Computed values

Compound & Space group & Case & Theory & Remark & Result & expt. \\
\hline
scheelite O₄SrW & I4₁/a & Ta at the W position, 1 in 4 & r²SCAN+rVV10 & - & cell spin magnetic moment 1 μ_B; largest atomic spin magnetic moment 0.203 μ_B & - \\
GeHfN₈Si₃Sn & Pm & - & GGA-PBEsol & doubtful: the cell and its end members may not have kept one structure & energy relative to the composition-weighted average of Sn₂GeSi₃N₈ and Hf₂GeSi₃N₈ in their Pm forms 4.735 meV atom⁻¹ & - \\
3R-S₂W & R3m & ultrathin sheet, 2 layers & rev-vdW-DF2 & - & cleavage energy 0.4 J/m2 & - \\
Pb2SnSeTe2 & P-3m1 & (10-10) surface, 3.9 Å film & GGA-PBE & - & theoretical band-gap energy 0.0 eV & - \\
Zr4AgCu & C2/m & (100) surface, 5.7 Å film & r²SCAN & doubtful: it includes the strain energy of another functional's geometry & specific surface energy 2.3 J/m2 & - \\
Ba₂O₆WZn & Fm3̄m & neutral W on the Zn site, 40-atom cell & r²SCAN & - & mean outward NN displacement Δr around the defect -0.059 angstrom; max. displacement of host atoms 0.059 angstrom & - \\
Ge₂S₅Sb₂ & Cm & - & PET-OMat-S (machine-learned potential) & - & V/N 24 Å^3/atom & - \\
tetragonal FeTe & - & ultrathin sheet, 4 layers & GGA-PBEsol & - & electron work function 4.3 eV & FeTe (P4/nmm): work function 4.43 eV (film, 10 layers, (001) face, UPS) \\
Mo (001) & - & 9.4 Å film & PW91 & doubtful: it includes the strain energy of another functional's geometry & specific surface energy 3.2 J/m2 & Mo (Im-3m): mean surface energy 1.96 J/m² (solid at melting point) \\
SSeW & Cm & ultrathin sheet, 1 layer & HSE06@PBE & doubtful & E_vac − E_CBM 3.3 eV & - \\
AuMn₂NiSb₂ & R3m & neutral Au on the Ni site, 24-atom cell & GGA-PBEsol & - & mean outward NN displacement Δr around the defect 0.130 angstrom; max. displacement of host atoms 0.157 angstrom & - \\
SeZn (110) & - & 8.1 Å film & GGA-PBE & - & E_vac − E_CBM 3.9 eV & electron affinity 4.12 eV ((110) face, photoemission ionisation energy minus band gap) \\
Cl₃CsSr (110) & Cmcm & 8.3 Å film & GGA-PBEsol & - & E_vac − E_CBM 2.1 eV & - \\
FeLaSi (100) & P4/nmm & 4.0 Å film & revPBE & doubtful & electron work function 2.9 eV & FeLaSi (P4/nmm): work function 3.2 eV (powder) \\
NiAs-type CrSb & P6₃/mmc & - & SevenNet-l3i5 (machine-learned potential) & - & V/N 20 Å^3/atom & volume 19.88 Å³/atom (diffraction) \\
CaO₆PbTiZr & Pm & - & MACE-MPA-0 (machine-learned potential) & doubtful: it relaxed to a cell whose proportions differ from the given one's by over 8% & E_form -2.9 eV/atom & - \\